SOGGA11 predicts that ordered Cd0.6Hg0.4S0.6Te0.4 in I-4m2, no. 119 (+1.2% uniaxial deformation along [001]) has a V/N of 32 A^3/atom.

PBEsol gives ordered Rb0.5Na2.5As in Immm, no. 71 a V/N of 31 A^3/atom.

HSE06 predicts that PtCa2O4 in Cmmm, no. 65 (P = 12 GPa) has a V/N of 13 A^3/atom.

r2SCAN gives Li3PSe4 in I-42m, no. 121 a V/N of 23 A^3/atom.

r2SCAN predicts that Pt3Ir5 in I-4m2, no. 119 has a V/N of 15 A^3/atom.

PBEsol gives VNa3Se4 in Immm, no. 71 a V/N of 39 A^3/atom.

PBEsol predicts that HfZrMo4O16 in C2 (-0.5% biaxial strain in the (001) plane) has a V/N of 13 A^3/atom.

PBEsol predicts that In4Ga3P3As4 in R3m (at 4.5 GPa) has a V/N of 23 A^3/atom.

r2SCAN predicts that Ag3K2RbC6 in C2/m, no. 12 has a V/N of 25 A^3/atom.

r2SCAN+D3(BJ)-ATM gives C16H8Br8GaS4Se8 in C2/c, no. 15 (-0.5% uniaxial deformation along [001]) a V/N of 19 A^3/atom. Experimentally, unstrained C16H8Br8GaS4Se8 (C2/c) has a volume of 19.03 Å³/atom (293 K, diffraction).

rev-vdW-DF2 gives Re3S4Te2 in P3m1, no. 156 a V/N of 21 A^3/atom.

SOGGA11 predicts that Pt5Co3 in Cmmm, no. 65 (ferromagnetic configuration) has a V/N of 14 A^3/atom.